## Heusler MnNi2Ge (Fm-3m, No. 225), uniaxially strained by -3% along [001]
DFT-PBEsol results
magnetic moment: 0.96 μB/atom

## trigonal CoCu (P3m1, No. 156), (0001) plane strained biaxially by +1.5%
optB88-vdW results
magnetic moment: 0.77 μB/atom

## tetragonal NaGdO2 (I4_1/amd, No. 141), (001)-plane biaxial strain: +3%, cell clamped out of plane
LDA+U results
magnetic moment: 1.75 μB/atom

## L12 Fe3Pt (Pm-3m), at 3 GPa
DFT-PBEsol results
magnetic moment: 2.13 μB/atom
observed: Fe3Pt (Cu3Au (L1_2) type, ordered, Pm-3m) at ambient pressure: saturation moment per atom = 2.2 μB (extrapolated to 0 K, magnetization)

## β-Cu2P2O7 (C2/m, No. 12)
DFT-PBEsol results
magnetic moment: 0.16 μB/atom

## β-Fe2PO5, uniaxially strained by +1% along [110], zero transverse strain
DFT-r2SCAN results
magnetic moment: 0.00 μB/atom

## orthorhombic FeCoPtNi (Pmmm, No. 47), (001) plane strained biaxially by +0.75%
WC results
magnetic moment: 1.41 μB/atom
observed: unstrained Fe0.25Co0.25Ni0.25Pt0.25 (alloy, Fm-3m): saturation moment per atom = 1.456 μB (50 K, isothermal magnetization curve)

## orthorhombic Mn7CoCr4O16 (C222, No. 21)
DFT-r2SCAN results
magnetic moment: 0.07 μB/atom

## triclinic Li3Fe2SnO6 (P-1, No. 2)
PBE+U results
magnetic moment: 0.00 μB/atom

## orthorhombic AgV6O15F (Amm2, No. 38)
DFT-r2SCAN results
magnetic moment: 0.00 μB/atom

## orthorhombic Sr4Co2In2O9 (Fmmm, No. 69)
DFT-r2SCAN results
magnetic moment: 0.00 μB/atom

## rhombohedral CoAl (R-3m, No. 166), ferromagnetic configuration
DFT (LDA) results
magnetic moment: 0.22 μB/atom

## triclinic RbK2VO4 (P-1, No. 2)
PBE+U results
magnetic moment: 0.00 μB/atom

## monoclinic LiVS2 (C2/m, No. 12)
DFT-r2SCAN results
magnetic moment: 0.00 μB/atom

## cubic BaPbFeBiO6 (F-43m, No. 216), collinear AFM, moments changing sign from one (111) plane to the next
DFT-PBEsol results
magnetic moment: 0.00 μB/atom

## tetragonal Fe9CoPd2 (P4/mmm, No. 123), (001)-plane biaxial strain: +1.5%, cell clamped out of plane
DFT-PBEsol results
magnetic moment: 2.23 μB/atom

## Mn2FeCo (Pmmm), +1% biaxial strain in the (001) plane
DFT-PBE results
magnetic moment: 1.65 μB/atom

## monoclinic ordered Co2Si0.75Ge0.25 (Pm, No. 6), ferromagnetic configuration
DFT-PBE results
magnetic moment: 0.21 μB/atom

## orthorhombic FeCoNi2 (Pmm2, No. 25)
DFT-PBE results
magnetic moment: 1.43 μB/atom

## tetragonal LiCo2F6 (P4_2nm, No. 102)
DFT-r2SCAN results
magnetic moment: 0.06 μB/atom

## monoclinic FeTaO4 (P2_1/c, No. 14), uniaxially strained by +2.4% along [100], zero transverse strain
DFT-PBE results
magnetic moment: 0.00 μB/atom

## rhombohedral CsNdTe2 (R-3m, No. 166)
DFT-PBEsol results
magnetic moment: 0.75 μB/atom

## cubic NiFe (Pm-3m, No. 221)
DFT-PBE results
magnetic moment: 1.74 μB/atom
observed: Fe0.5Ni0.5 (alloy, Fm-3m): saturation moment per atom = 1.56 μB (single crystal, 300 K, disordered, volume magnetization)

## stannite-type Cu2FeGeSe4
DFT-r2SCAN results
magnetic moment: 0.00 μB/atom

## rock-salt CrN (Fm-3m), on the lattice of VN
DFT-PBEsol results
magnetic moment: 1.09 μB/atom

## orthorhombic LiFePO4 (Fdd2, No. 43), collinear AFM, moments changing sign from one (001) plane to the next
HSEsol results
magnetic moment: 0.00 μB/atom
observed: LiFePO4 (orthorhombic olivine, Pnma): saturation moment per atom = 0.6286 μB (single crystal, in a saturating field, 5 K, pulsed-field magnetization)

## orthorhombic MnFe2Pt4Ni5 (Pmmm, No. 47), uniaxially strained by -1% along [100]
DFT-PBEsol results
magnetic moment: 1.19 μB/atom

## hexagonal In2MnFeO6 (P-6m2, No. 187), under +3.38% shear between [0001] and [1-100]
DFT-PBE results
magnetic moment: 0.86 μB/atom

## hexagonal Co6TiSiGe5 (P6mm, No. 183), at 5 GPa
DFT-PBEsol results
magnetic moment: 0.03 μB/atom

## orthorhombic MnS (Cmc2_1, No. 36), uniaxially strained by +1% along [001]
revPBE results
magnetic moment: 0.00 μB/atom

## trigonal Ge2V2Te5 (P-3m1, No. 164)
HSEsol results
magnetic moment: 0.45 μB/atom

## SmCo2Al3 (P6/mmm), +1% biaxial strain in the (0001) plane
DFT-PBEsol results
magnetic moment: 1.03 μB/atom